DFT results

InS (C2/m) by r2SCAN+rVV10 -> exfoliation energy 25.9 meV/Å², exfoliation energy 149 meV/atom, exfoliation energy without relaxing the layer 35.2 meV/Å², layer ionisation energy 6.00 eV
SmNiO3 (Pnma), (0 1 0)-oriented surface, outermost layer a half layer of O, subsurface Ni and, on the other side, outermost layer a half layer of O, subsurface SmO by r2SCAN meta-GGA -> mean surface energy 1.86 J/m², mean tensile surface stress averaged over directions 0.9 N/m
WC-type MoN (P-6m2), dilute V solute on Mo's site by r2SCAN meta-GGA -> heat of solution at saturation -0.40 eV, change of volume -3.0 Å³ per solute atom
Cd2Si2AsP3 (C2), (1 1 -1)-oriented surface, outermost layer As, subsurface CdSi and, on the other side, outermost layer P, subsurface Cd by r2SCAN meta-GGA -> mean surface energy 0.76 J/m², empty surface states below conduction bottom 0.45 eV, mean tensile surface stress averaged over directions 0.9 N/m
BaYFe2O5 (P4/mmm) by r2SCAN+U -> volume 12.8 Å³ per atom [experiment: volume 12.94 Å³/atom (diffraction)]
MgZn2-type SmRu2, (10-11)-oriented surface, outermost layer SmRu, subsurface Sm by r2SCAN meta-GGA -> work function 2.87 eV
LiTaF6 (R-3), (11-26)-oriented surface, outermost layer F, subsurface 2 F, from the bulk band edges by r2SCAN meta-GGA -> ionization potential 10.97 eV
TlTaOBr2Cl2 (C2) by r2SCAN+rVV10 -> energy above hull 0.0 meV/atom, cohesive energy 4.40 eV/atom, density 5.94 g/cm³, formation energy with spin-orbit coupling -1.644 eV/atom